{"formula": "B2 HfRu", "sg": "Pm-3m", "xc": "DFT (PBE)", "compression modulus [GPa]": 197}
{"formula": "hcp rhenium", "sg": "P6₃/mmc, #194", "case": "-3% (101̄0) biaxial strain", "xc": "DFT (PBEsol)", "remark": "doubtful", "average electron speed at the Fermi level [10⁵ m/s]": 4.847}
{"formula": "CaC2", "sg": "I4/mmm", "case": "+2.4% biaxial strain in the (100) plane", "experimental value": "unstrained CaC2 (I4/mmm): highest zone-centre phonon 1864 cm⁻¹ (powder, Raman at room temperature)", "xc": "DFT (PBEsol)", "remark": "without LO-TO splitting", "top zone-centre optical mode [cm^-1]": 1856}
{"formula": "alpha-GeTe", "sg": "R3m", "case": "+1% biaxial strain in the (0001) plane", "experimental value": "unstrained GeTe (R3m): density 6.14 g/cm³; unstrained GeTe (rhombohedral, R3m): a = 4.156, c = 10.663 Å (hexagonal axes)", "xc": "r2SCAN meta-GGA", "lattice parameter a [angstrom]": 4.229, "unit-cell edge length c [angstrom]": 10.91, "crystallographic density Dx [g/cm3]": 5.900, "mean NN distance [angstrom]": 2.829, "min. Ge–1NN distance [angstrom]": 2.829, "longest Ge bond length in the first coordination shell [angstrom]": 3.293}
{"formula": "CsCl-type AuZn", "xc": "DFT-LDA", "remark": "doubtful", "average electron speed at the Fermi level [10⁵ m/s]": 15.37}
{"formula": "rock-salt CaSe", "sg": "Fm-3m", "case": "at 1.5 GPa", "experimental value": "CaSe (Fm-3m): a = 5.91 Å (host lattice for dilute Eu2+ doping); CaSe (cubic, Fm-3m) at ambient pressure: density 3.8 g/cm³ (298 K)", "xc": "DFT (PBEsol)", "lattice parameter a [angstrom]": 5.810, "crystallographic density Dx [g/cm3]": 4.032, "mean NN distance [angstrom]": 2.905, "min. Se–1NN distance [angstrom]": 2.905, "longest Se bond length in the first coordination shell [angstrom]": 2.905, "(V − V0)/V0 [%]": -2.656}
{"formula": "NbTa₂", "sg": "P3̄m1, #164", "xc": "r2SCAN meta-GGA", "⟨ρλ⟩ (orientational average) [10⁻¹⁶ Ω m²]": 5.749, "in-plane ρ0 × λ (⊥ c) [10⁻¹⁶ Ω m²]": 5.823, "c-axis resistivity scaling figure of merit (ρ0λ) [10⁻¹⁶ Ω m²]": 5.606, "Poisson's ratio (Hill)": 0.362, "polycrystalline P-wave velocity [km s⁻¹]": 4.420, "polycrystalline shear wave velocity [km s⁻¹]": 2.056}
{"formula": "Ti₂CSn MAX phase", "case": "under uniaxial strain of +2% in the [0001] direction", "xc": "PET-OMat-S (machine-learned potential)", "cell volume per atom [Å³ per atom]": 15.2}
{"formula": "trimagnesium diantimonide (Mg₃Sb₂)", "sg": "P3̄m1, #164", "case": "under uniaxial strain of -2% in the [112̄0] direction", "xc": "DFT (PBEsol)", "remark": "without LO-TO splitting", "top zone-centre optical mode [cm^-1]": 248}
{"formula": "Cs₂KLa₃S₆", "sg": "C2/m, #12", "xc": "DFT (PBEsol)", "ΔEf [eV per atom]": -1.90}
{"formula": "beta-dimagnesium silicide", "experimental value": "volume 21.34 Å³/atom (diffraction)", "xc": "r2SCAN meta-GGA", "cell volume per atom [Å³ per atom]": 21.1}
{"formula": "Sc₂GaC₂", "sg": "I4/mmm, #139", "xc": "DFT (PBEsol)", "in-plane ρ0 × λ (⊥ c) [10⁻¹⁶ Ω m²]": 13.36, "c-axis resistivity scaling figure of merit (ρ0λ) [10⁻¹⁶ Ω m²]": 14.98, "Poisson's ratio (Hill)": 0.218, "polycrystalline P-wave velocity [km s⁻¹]": 7.508, "polycrystalline shear wave velocity [km s⁻¹]": 4.509, "Debye temperature from elastic constants [K]": 625.2}